crystal & symmetry & case & functional & remark & result & experiment \\
\hline
D03 Fe$_{3}$Ga & - & Hg dopant on a Ga site, substitution level 1/8 & r²SCAN & - & DOS near E$_{F}$ (about ±0.4 eV) 0.747 states/eV per atom; spin polarization near E$_{F}$ -55.96 %; net spin magnetisation per cell 62.3 Bohr magnetons; maximum site-projected spin moment 2.770 Bohr magnetons & - \\
tetragonal Sr$_{2}$SnO$_{4}$ & P4$_{2}$/ncm, No. 138 & - & DD-r2SCANH & - & calculated largest eigenvalue gap in the neighborhood of the Fermi level 5.960 eV; calculated occupied-unoccupied gap 5.960 eV & Sr2SnO4 (Cmce): optical gap = 4.6 eV (roughly, at an unstated temperature, by optical absorption) \\
orthorhombic TiAg$_{4}$Al & Cmmm, No. 65 & - & PBEsol & - & formation energy per atom -0.09 eV/atom & - \\
orthorhombic Y$_{3}$AlSe$_{2}$ & Immm, No. 71 & - & PBEsol & - & frequency of the lowest Γ-point optical mode (negative values denote imaginary frequencies) 79.58 cm^-1 & - \\
double perovskite Sr$_{2}$GdNbO$_{6}$ & - & - & r²SCAN & - & formation energy per atom -3.34 eV/atom & - \\
Ca2Ir2GaSi & P4mm & Y substituting for Ca (8-fold site), 1 in 8 & PBEsol & - & DOS near E$_{F}$ (about ±0.4 eV) 0.455 states/eV per atom & - \\
(100) orthorhombic ZrNbSb surface & Pnma, No. 62 & 14.7 Å thick film & HSE06 & doubtful: it includes the strain energy of another functional's geometry & surface energy per unit area 2.30 J m⁻² & - \\
tetragonal Pd$_{4}$Zn$_{2}$SnGe & P4/mmm, No. 123 & - & HSE06 & - & DOS near E$_{F}$ (about ±0.4 eV) 0.309 states/eV per atom & - \\
rhombohedral Co$_{2}$AgAl$_{4}$ & R3m, No. 160 & Pt dopant on a Co site (3-fold site), substitution level 1/8 & PBEsol+DMFT & - & largest persistent d-electron local moment in the paramagnet 0.521 Bohr magnetons; max. instantaneous d moment 1.485 Bohr magnetons & - \\
Mg2RuCoSb2 & C2/c & neutral Mg-on-Co antisite, 24-atom cell, from the pure elements & HSE06 & doubtful: it includes the strain energy of another functional's geometry & defect formation energy -0.63 eV & - \\
(101) tetragonal PoGa$_{2}$Se$_{4}$ surface & I4/m, No. 87 & 9.7 Å thick film & r²SCAN & - & surface energy per unit area 0.36 J m⁻² & - \\
HfPd2In & P4/mmm & Mg substituting for In, under +1.6% of biaxial strain in the (001) plane (on the ordered crystal's own axes), 1 in 8 & rev-vdW-DF2 & doubtful: it includes the strain energy of another functional's geometry & energy of substitution -0.26 eV & - \\
rhombohedral MnGa & R$\bar{3}$m, No. 166 & - & PBEsol & - & DOS near E$_{F}$ (about ±0.4 eV) 0.915 states/eV per atom; spin polarization near E$_{F}$ 23.12 %; maximum site-projected spin moment 1.986 Bohr magnetons & - \\
(110) tetragonal Ni$_{4}$Zn surface & I4/m, No. 87 & 7.8 Å thick film & HSE06 & doubtful: it includes the strain energy of another functional's geometry & surface energy per unit area 1.82 J m⁻² & - \\
tetragonal CuAl$_{5}$ & P4/mmm, No. 123 & Zn dopant on an Al site (site 1 of 3), substitution level 1/20 & HSE06 & doubtful: it includes the strain energy of another functional's geometry & energy of substitution 0.02 eV & - \\
(110) tetragonal Co$_{2}$NiB surface & I$\bar{4}$, No. 82 & 11.8 Å thick film & r²SCAN & - & slab thickness d between the centres of the outermost atoms 10.52 Å; shortest interatomic distance 2.028 Å & - \\
A15 Cr & - & substitutional Mg impurity (12-fold site), 6.25% Mg-doped & BEEF-vdW & - & DOS near E$_{F}$ (about ±0.4 eV) 1.027 states/eV per atom & - \\
orthorhombic ordered GaP$_{0.75}$As$_{0.25}$ & P222$_{1}$, No. 17 & neutral Ga-site vacancy (next to 1 As and 3 P), supercell size: 32 atoms & HSE06 & - & calculated largest eigenvalue gap in the neighborhood of the Fermi level 1.500 eV; calculated occupied-unoccupied gap 0.000 eV & GaP0.75As0.25 (alloy, F-43m): band gap = 2.12 eV (300 K, indirect, single-crystal epitaxial film, optical measurement) \\
monoclinic FePtCu$_{3}$ & Cm, No. 8 & - & MACE-MPA-0 (machine-learned potential) & - & volume per atom 13.1 Å³/atom & - \\
monoclinic Ba$_{2}$ZnSn & P2$_{1}$/m, No. 11 & - & PET-OMat-S (machine-learned potential) & - & Voigt–Reuss–Hill shear modulus 9.67 GPa; Hill-averaged Young's modulus 24.87 GPa; Poisson's ratio (Voigt–Reuss–Hill average) 0.286; polycrystalline P-wave velocity 2.564 km s⁻¹; S-wave velocity of the polycrystalline material 1.403 km s⁻¹; Debye temperature derived from elastic moduli 137.6 K & - \\
triclinic In$_{2}$Al$_{4}$AsSb$_{5}$ & P1, No. 1 & neutral Al-site vacancy (site 4 of 4), 24-atom cell, chemical potentials of the pure elements & HSE06 & doubtful: it includes the strain energy of another functional's geometry & defect formation energy 3.13 eV & - \\
tetragonal AgZn$_{2}$MnS$_{4}$ & I$\bar{4}$2m, No. 121 & Ga dopant on a Zn site, substitution level 1/8 & vdW-DF-C09 & doubtful: it includes the strain energy of another functional's geometry & energy of substitution -0.30 eV & - \\
monoclinic Pd$_{4}$Au$_{3}$In$_{2}$ & C2/m, No. 12 & neutral In-site vacancy, 36-atom cell, chemical potentials of the pure elements & r²SCAN & doubtful & defect formation energy 2.65 eV & - \\
tetrataenite (FeNi) & - & (110) slab, 5.2 Å thick film & PBEsol+SOC & - & surface energy per unit area 2.74 J m⁻² & - \\
cubic MnAl & Pm$\bar{3}$m, No. 221 & Re dopant on a Mn site, substitution level 1/16 & PBEsol & - & DOS near E$_{F}$ (about ±0.4 eV) 0.953 states/eV per atom; spin polarization near E$_{F}$ -73.10 %; net spin magnetisation per cell 29.23 Bohr magnetons; maximum site-projected spin moment 2.081 Bohr magnetons & - \\
Cu2Sn3 & - & (0001) film, about 13 Å thick, with Al for the outermost Sn & PBEsol & - & mean NN distance 2.594 Å; separation of the outermost nuclei along the surface normal 9.914 Å; distance from a substituted site to the nearest host atom in the film 2.560 Å & - \\
monoclinic ordered Sn$_{2.5}$Si$_{0.5}$N$_{4}$ & Pm, No. 6 & - & MACE-MPA-0 (machine-learned potential) & - & highest Γ-point phonon frequency of the simulation cell 796.8 cm^-1; mixing enthalpy with respect to P63/m Si$_{3}$N$_{4}$ and P63/m Sn$_{3}$N$_{4}$ 52.98 meV per atom & - \\
triclinic Sc$_{3}$Hf$_{9}$Al$_{22}$Ga$_{2}$ & P1, No. 1 & widely separated impurity pair & PBEsol & - & DOS near E$_{F}$ (about ±0.4 eV) 0.368 states/eV per atom & - \\
Rb2RuCl4Br2 & I4/mmm & - & rMS-RPBEl & - & formation energy per atom -1.10 eV/atom & - \\
(111) cubic ordered Mg$_{2}$Si$_{0.25}$Sn$_{0.75}$ surface & Pm$\bar{3}$m, No. 221 & 11.5 Å thick film & OFR2 & - & ionisation energy 3.42 eV & - \\
8H-SiC & P63mc & Zn substituting for Si (site 4 of 4), 3.12% Zn & PBEsol & doubtful: the moment doesn't fit the electron count, so bands are partly filled on this k-mesh & net spin magnetisation per cell 0.505 Bohr magnetons; maximum site-projected spin moment 0.049 Bohr magnetons & - \\
orthorhombic HfTi$_{2}$GeO$_{8}$ & Immm, No. 71 & - & r2SCAN+D3(BJ)-ATM & - & formation energy per atom -3.03 eV/atom & - \\